r2SCAN+D3(BJ) gives SnPtS4 [P3m1] a ΔEf of -0.55 eV atom⁻¹.
LDA gives a free-standing 2D crystal of NbReS₄ (biaxial in-plane strain ε = +1.6%) a valence band maximum below the vacuum level of 5.87 eV.
HSE06 gives InGaAlAs₃ [No. 25] a calculated bandgap of 1.28 eV.
PBE predicts that a free-standing 2D crystal of ZrSSe has a valence band maximum below the vacuum level of 5.77 eV.
HSE06@PBE predicts that ordered Al₁.₅Ga₀.₅O₃ [No. 146] ((0001) in-plane biaxial strain of +1%) has a calculated bandgap of 6.41 eV. In experiments on Al1.5Ga0.5O3 (alloy, R-3c), the band gap is 7.88 eV (film, XPS energy-loss onset).
r2SCAN predicts that TaNb₃C₂N₂ [No. 6] has a ΔEf of -0.85 eV atom⁻¹.
PBEsol predicts that fcc Ir [No. 225] has an elastic stiffness constant C44 of 285.7 GPa, a Hill-averaged Poisson ratio of 0.240, a polycrystalline longitudinal elastic wave velocity vl of 5.599 km/s, a polycrystalline shear wave velocity of 3.276 km/s and a θD from elastic constants of 448.3 K. In the lab, it shows a C44 of 270 GPa (0 K), a Poisson's ratio of 0.26 (fcc, 298 K, annealed), a longitudinal speed of sound of 5380 m/s (fcc, 293 K), a transverse speed of sound of 3.29 km/s (polycrystal) and a Debye temperature of 420 K (calorimetric, limit T to 0 K).
rSCAN gives CoS [No. 194] (at p = 2 GPa) a D(E) averaged from about 0.2 eV below to about 0.2 eV above EF of 0.639 states/eV per atom.
PBE gives Rb₃VSe₄ [No. 121] a cell volume per atom of 45.0 Å3/atom.
PET-OMat-S+D3(BJ) (machine-learned potential) gives cubic Y2O3 [Ia-3] (-0.5% biaxial strain in the (001) plane) a cell volume per atom of 14.8 Å3/atom. Measurements on unstrained Y2O3 (Ia-3) find a volume of 14.87 Å³/atom (diffraction).
PBEsol gives 2H-BaMnO₃ [No. 194] ((0001) in-plane biaxial strain of -0.75%) a net magnetic moment μ of 0.60 μ_B/atom.
r2SCAN predicts that MgCdZn2O4 [C2] (C2 order) has a cell volume per atom of 13.4 Å3/atom.
PBE+D3(BJ) predicts that TaWS₂Se₂ [No. 187] has a D(E) averaged from about 0.2 eV below to about 0.2 eV above EF of 0.453 states/eV per atom.
PBE predicts that anatase TiO2 [I41/amd] has a static relative permittivity of 63.1. As measured, it has a static permittivity of 31 (anatase).
PBEsol gives CuCr2S4 [Fd-3m] (at 1.5 GPa) a net magnetic moment μ of 0.72 μ_B/atom. Experimentally, CuCr2S4 (spinel, Fd-3m) at ambient pressure has a saturation moment per atom of 0.71 μB.
LDA gives SbVSe₄ [No. 187] (keeping the SbVS₄ lattice) a D(E) averaged from about 0.2 eV below to about 0.2 eV above EF of 0.659 states/eV per atom, a spin polarisation in the vicinity of the Fermi level of -19.22 % and a largest local spin magnetic moment μ_spin of 0.653 μB.
r2SCAN gives Mn2BiBr [P3m1] a net magnetic moment μ of 0.00 μ_B/atom.
r2SCAN+D3(BJ) gives carobbiite (KF) (remark: without LO-TO splitting) a highest optical phonon frequency at Γ of 206 cm^-1. Measurements on it find a highest zone-centre phonon of 185.8 cm⁻¹.
PET-OMAD-S (machine-learned potential) gives Li₃CaGaTe₄ [No. 215] a cell volume per atom of 29.2 Å3/atom.
PBEsol predicts that Pb₂Zn₂S₃Se [No. 156] (keeping the Cd₂Zn₂S₃Se lattice) has a conduction-band effective mass of 0.48 m₀.
PBE gives SnSiGe [No. 8] ((100) in-plane biaxial strain of -0.8%) a wavenumber of the lowest-lying optical phonon at the Brillouin zone centre (negative if imaginary) of 58.35 cm^-1.
PBEsol gives antifluorite Mg2Ge [Fm-3m] a wavenumber of the lowest-lying optical phonon at the Brillouin zone centre (negative if imaginary) of 215.8 cm^-1.
r2SCAN+rVV10 predicts that ordered Sn₀.₃Si₀.₇ [No. 160] ((0001) in-plane biaxial strain of -2.4%) has a cell volume per atom of 23.2 Å3/atom.
PBE predicts that LaHg₂ [No. 191] (remark: doubtful) has a ⟨vF⟩ of 5.557 10⁵ m/s.